First-principles data

## BaPdS<sub>2</sub>O<sub>6</sub> in C2/c, constrained to the BaPdSe<sub>2</sub>O<sub>6</sub> lattice
PBEsol results
lowest zone-center optical phonon frequency (negative if imaginary): 29.17 cm^-1
orientationally averaged electronic relative permittivity ε<sub>r</sub>,∞: 3.572
directionally averaged long-wavelength refractive index: 1.890

## La2Rh in R-3m, -2.4% biaxial strain in the (0001) plane
optB88-vdW results
average DOS within approximately ±0.2 eV of the Fermi level: 1.059 states/eV per atom
mean Fermi velocity ⟨v<sub>F</sub>⟩: 3.511 10⁵ m/s
strain energy per atom: 4.494 meV/atom
mean biaxial stress (tension positive): -1.038 GPa

## Ta<sub>5</sub>Mo<sub>3</sub> in Pmm2
OFR2 results
average DOS within approximately ±0.2 eV of the Fermi level: 0.829 states/eV per atom

## BeMg<sub>3</sub>Te<sub>2</sub>S<sub>2</sub> in Cm
PBEsol results
formation enthalpy: -0.92 eV/atom

## CaPtP in I4<sub>1</sub>md
r2SCAN+rVV10 results
formation enthalpy: -1.26 eV/atom

## CaPdF<sub>6</sub> in Fm-3m
r2SCAN+SOC results
formation enthalpy: -2.50 eV/atom

## NbRu<sub>3</sub> in I4/mmm
r2SCAN+SOC results
computed band gap: 0.00 eV
measured: NbRu3 (phase not stated): band gap = 0 eV (a metal, no gap)

## Ca<sub>2</sub>FeO<sub>3</sub> in P-3m1
r2SCAN+rVV10 results
computed band gap: 0.99 eV

## NbTiC2 in Pmmn
SG4 results
average DOS within approximately ±0.2 eV of the Fermi level: 0.311 states/eV per atom

## ordered Sr<sub>0.25</sub>Ca<sub>0.75</sub>S in P4/mmm, uniaxial strain ∥ [110]: +1.5%
LDA results
remark: without LO-TO splitting
highest phonon wavenumber at q = 0 (without LO–TO splitting): 295 cm^-1

## Zr2Nb2SnGe in Cmcm
PET-OMat-S (machine-learned potential) results
remark: doubtful: the cell and its end members may not have kept one structure
formation energy referenced to the I4/mmm phases of ZrNbSn and ZrNbGe: 32.22 meV/atom

## Hf<sub>3</sub>S<sub>4</sub>Te<sub>2</sub> in P3m1
v2-sregTM results
average DOS within approximately ±0.2 eV of the Fermi level: 0.224 states/eV per atom

## SrAl<sub>2</sub>B<sub>2</sub>O<sub>7</sub> in R32
N12 results
volume: 13.7 A^3/atom
measured: volume = 13.84 Å³/atom (diffraction)

## ordered GaSb<sub>0.5</sub>As<sub>0.5</sub> in Cm
optB86b-vdW results
remark: doubtful: the gap is so narrow that the bands may be crossed or inverted
computed band gap: 0.07 eV
measured: GaSb0.5As0.5 (alloy, F-43m): band gap = 0.81 eV

## K<sub>2</sub>Ba<sub>2</sub>BiSb in P-4m2
PET-MAD-S 1.6 (machine-learned potential) results
remark: without LO-TO splitting
highest phonon wavenumber at q = 0 (without LO–TO splitting): 137 cm^-1

## RbAgBr<sub>2</sub> in P4/nmm
MACE-MPA-0+D3(BJ) (machine-learned potential) results
remark: doubtful: the cell is unstable against strain in DFT
elastic constant C<sub>11</sub>: 9.77 GPa
elastic constant C<sub>12</sub>: 29.18 GPa
elastic constant C<sub>13</sub>: 9.61 GPa
elastic constant C<sub>33</sub>: 34.70 GPa
elastic constant C<sub>44</sub>: 2.37 GPa

## Cs2PtH4 in I4/mmm
HSE06 results
formation enthalpy: -0.47 eV/atom

## Zr2MoAu in Fm-3m, +3% biaxial strain in the (001) plane, other dimensions held
HISS results
computed band gap: 0.00 eV

## GaBiO<sub>4</sub> in Cmmm, [100], [001] shear strain component = +6.75%
PBEsol results
strain energy per atom: 9.798 meV/atom
shear stress τ: 3.927 GPa

## NaInP<sub>2</sub>Se<sub>3</sub>S<sub>3</sub> in P1
LDA results
hole conductivity effective mass (directional harmonic mean): 1.520 m₀

## ordered In<sub>0.5</sub>Al<sub>0.5</sub>Sb in P-4m2, external pressure of 1 GPa
SevenNet-l3i5 (machine-learned potential) results
volume: 32.4 A^3/atom

## V<sub>4</sub>NiGaC<sub>2</sub> in P-6m2
MS1 results
volume: 11.2 A^3/atom

## Pb<sub>2</sub>SrS<sub>3</sub> in P-3m1
PET-OMAD-S (machine-learned potential) results
volume: 26.2 A^3/atom

## LaInF<sub>6</sub> in Fm-3m
r2SCAN results
electron effective mass m*: 0.78 m₀